ordered W0.75Mo0.25S2 (P-6m2, No. 187) was studied in GFN1-xTB (tight binding) (remark: doubtful: it relaxed to a cell whose proportions differ from the given one's by over 8%), where its V/N equals 17.1 A^3/atom.

rock-salt zirconium nitride was studied in r²SCAN, where its V/N equals 12.0 A^3/atom. When it is measured, the volume is 11.99 Å³/atom (diffraction).

Within GGA-PBEsol, BaZnF4 (Cmc21) (+1% uniaxial strain along [100]) is found to have a V/N of 14.8 A^3/atom. When unstrained BaZnF4 (Cmc21) is measured, the volume is 14.93 Å³/atom (290 K, diffraction).

ordered W0.25Mo0.75N (Fmm2, No. 42) was studied in GGA-PBEsol, where its V/N equals 10.0 A^3/atom.

Within GGA-PBE, Ti3Co3GeSi2 (P-62m, No. 189) (under 6 GPa pressure) is found to have a V/N of 12.9 A^3/atom.

TaNBr (Cmmm, No. 65) (under 8 GPa pressure) was studied in GGA-PBE, where its V/N equals 16.5 A^3/atom.

GdSiNO2 (P6_3/mcm, No. 193) was studied in PBE+U, where its V/N equals 14.1 A^3/atom.

Within MACE-MPA-0 (machine-learned potential), ordered Ge0.5Si0.5O2 (P2_1, No. 4) (under 12 GPa pressure) is found to have a V/N of 11.5 A^3/atom.

MgMn6Sn6 (P6/mmm) (+2% biaxial strain in the (0001) plane) was studied in MACE-MPA-0 (machine-learned potential), where its V/N equals 18.8 A^3/atom.

Cu3TeS3Cl (R3m, No. 160) (+1% isotropic strain within the (11-20) plane) was studied in r²SCAN, where its V/N equals 20.3 A^3/atom. In experiments on unstrained Cu3TeS3Cl (R3m), the volume is 20.34 Å³/atom (293 K, diffraction).

tetragonal tungsten disilicide (I4/mmm, No. 139) was studied in GGA-PBE, where its V/N equals 13.7 A^3/atom. In experiments on it, the volume is 13.48 Å³/atom (diffraction).

Within GGA-PBE, Ag (Im-3m) is found to have a V/N of 18.0 A^3/atom. When Ag (Fm-3m) is measured, the volume is 16.87 Å³/atom (diffraction).

Within GGA-PBEsol, Ge2Si (I-4m2, No. 119) (+1% isotropic strain within the (001) plane) is found to have a V/N of 22.2 A^3/atom.

Within LAK, In5N2As3 (C2, No. 5) (-1.5% isotropic strain within the (001) plane) is found to have a V/N of 23.1 A^3/atom.

Within RPBE+D3, ordered Ga0.5Al0.5P (P-4m2, No. 115) (-2.4% isotropic strain within the (100) plane) is found to have a V/N of 20.2 A^3/atom.

Within PET-MAD-S 1.6 (machine-learned potential), alpha-zirconium is found to have a V/N of 23.6 A^3/atom. As measured, it has a volume of 23.28 Å³/atom (diffraction).

RuNiSi2 (P21) (-3.6% biaxial strain in the (001) plane) was studied in GGA-PBEsol, where its V/N equals 11.5 A^3/atom.

Within GGA-PBEsol, CuCrS2 (copper chromium disulfide) (R-3m, No. 166) is found to have a V/N of 17.6 A^3/atom. In the lab, CuCrS2 (R3m) shows a volume of 16.35 Å³/atom (diffraction).

Within PBE+D3(BJ), CuSbCl2I2 (P3m1, No. 156) is found to have a V/N of 27.8 A^3/atom.

HfZrC2 (R-3m) (-1.2% uniaxial strain along [1-100]) was studied in PET-OMat-S (machine-learned potential), where its V/N equals 12.7 A^3/atom.

Within GGA-PBEsol, Li2MnCoP2 (P-4m2, No. 115) is found to have a V/N of 13.2 A^3/atom.

CoMoO3F2 (Cmcm) was studied in PBE+U, where its V/N equals 13.1 A^3/atom.

Mg3Cd4HgSe8 (Pm) (+1% biaxial strain in the (010) plane) was studied in revPBE+D3, where its V/N equals 27.5 A^3/atom.

SrNbSbS6 (P312) (+1.5% uniaxial strain along [0001]) was studied in LDA, where its V/N equals 24.3 A^3/atom.